| crystal | space group | case | functional | remark | result | observed |
|---|---|---|---|---|---|---|
| SnGeSe4 | I-4 | 1 + 1 superlattice | DD-PBE0 | - | optical transition energy (median) 5.444 eV | - |
| Pb2Bi2S5 | - | sheet, two layers, turned 180°, S over a deeper S | r²SCAN+rVV10 | - | interlayer binding energy of the bilayer 0.281 J/m^2 | - |
| Ni3Cu3Ta2 | P-6m2, #187 | - | MACE-MPA-0 (machine-learned potential) | - | G_VRH 59.16 GPa; VRH Young's modulus 159.2 GPa; single-crystal elastic constant C11 247.6 GPa; single-crystal elastic constant C12 149.6 GPa; single-crystal elastic constant C13 109.5 GPa; single-crystal elastic constant C33 309.3 GPa | - |
| Pb2Sn2SSeTe2 | R-3m, #166 | 4 + 4 superlattice | PET-MAD-S 1.6 (machine-learned potential) | - | average volume per atom 30.4 Å^3/atom | - |
| FeNiCo6Al4 | Pmmm | 1 + 1 superlattice | r²SCAN | - | magnetic moment 0.68 Bohr magnetons per atom | - |
| NiO | P42/mmc, #131 | - | MACE-MPA-0 (machine-learned potential) | - | B_0 82 GPa | NiO (Fm-3m): bulk modulus 191 GPa |
| SnIn | P-6m2, #187 | 3 + 3 superlattice | HSE06 | - | average volume per atom 26.8 Å^3/atom | - |
| D022 Pd3Nb | I4/mmm, #139 | - | BLYP | doubtful: it includes the strain energy of another functional's geometry | enthalpy of formation -0.35 eV/atom | - |
| L12 Rh3Ta | - | - | SevenNet-0 (machine-learned potential) | - | enthalpy of formation -0.61 eV/atom | - |
| PbFCl-type BaFI | - | - | PET-MAD-S 1.6 (machine-learned potential) | - | average volume per atom 29.2 Å^3/atom | volume 28.74 Å³/atom (diffraction) |
| RuHfSi | P-6m2, #187 | - | MS-B86bl | - | theoretical band gap 0.00 eV | - |
| LaFI2 | - | atomically thin sheet, two layers, turned 180°, I over La | r²SCAN | - | electron affinity χ 3.67 eV | - |
| Ag2AlGaS4 | I-4 | 1 + 1 superlattice | HSE06 | - | average volume per atom 21.5 Å^3/atom | - |
| PbAt2 | - | atomically thin sheet, two layers, parallel, At over a deeper At | HSE06 | - | theoretical min. direct gap 2.552 eV | - |
| W2MnMgO8 | P2, #3 | 1 + 1 superlattice | PBEsol | not the ground state; doubtful | orientationally averaged effective hole mass (harmonic average) 2.041 m₀ | - |
| ScInO3 | R3c | - | HSE06 | - | average volume per atom 12.2 Å^3/atom | - |
| Ni2TiSi2 | I4/mmm, #139 | - | MACE-MPA-0 (machine-learned potential) | - | single-crystal elastic constant C44 89.66 GPa; Hill-averaged Poisson ratio 0.292; polycrystalline longitudinal elastic wave velocity v_l 6.985 km s⁻¹; shear sound speed (polycrystalline) 3.788 km s⁻¹; elastic-constant Debye temperature T_D 533.5 K | - |
| InCuPdZr | P42/mmc, #131 | - | r²SCAN | - | lattice parameter a 4.610 angstrom; lattice constant c 6.473 angstrom; theoretical density 9.078 g/cm^3; mean nearest-neighbour distance 2.816 angstrom; average distance d_avg from Pd to the 8 nearest atoms 2.816 angstrom | - |
| Co4Ir2WMo | Cm, #8 | 2 + 2 superlattice | PBEsol | - | magnetic moment 0.18 Bohr magnetons per atom | - |
| Fe3Mn3Ge2 | Pmmm, #47 | 1 + 1 superlattice | PBEsol | doubtful | average volume per atom 11.2 Å^3/atom | - |
| CdMnSe2 | P-6m2, #187 | 2 + 2 superlattice | MACE-MPA-0 (machine-learned potential) | not the ground state | enthalpy of formation -0.43 eV/atom | - |
| YCaSeS | P4mm, #99 | 4 + 4 superlattice | MACE-MPA-0 (machine-learned potential) | - | average volume per atom 23.5 Å^3/atom | - |
| Pd8PtBa3 | R-3m, #166 | - | HSE06 | - | theoretical band gap 0.00 eV | - |
| Co8RhIr | P2/m, #10 | 1 + 1 superlattice | PET-OMat-S (machine-learned potential) | - | B_0 164 GPa | - |
| AuCO3 | R-3c, #167 | - | SevenNet-l3i5 (machine-learned potential) | - | enthalpy of formation -0.62 eV/atom | - |
| CuKC2 | P4/mmm, #123 | - | RPA@r²SCAN | - | enthalpy of formation 0.18 eV/atom | - |
| TiZrBa2O6 | P4/mmm, #123 | 1 + 1 superlattice | PBEsol | doubtful | electron effective mass 0.67 m₀ | - |
| CdGeN2 | I-42d, #122 | - | PBEsol+D3(BJ) | - | electron effective mass 0.12 m₀ | - |
| SiSe2 | I-42d, #122 | - | PBEsol | - | single-crystal elastic constant C44 26.86 GPa; Hill-averaged Poisson ratio 0.229; polycrystalline longitudinal elastic wave velocity v_l 3.280 km s⁻¹; shear sound speed (polycrystalline) 1.944 km s⁻¹; elastic-constant Debye temperature T_D 218.2 K | - |
| NaLiTiCrSe4 | P2/m | 1 + 1 superlattice | LDA | doubtful: it includes the strain energy of another functional's geometry | enthalpy of formation -0.92 eV/atom | - |
| TaNi4Zn | F-43m | - | r²SCAN | - | average volume per atom 12.0 Å^3/atom | - |
| Mg2Ga2S5 | - | sheet, two layers, parallel, S over Ga | r²SCAN+D4 | - | electron affinity χ 3.85 eV | - |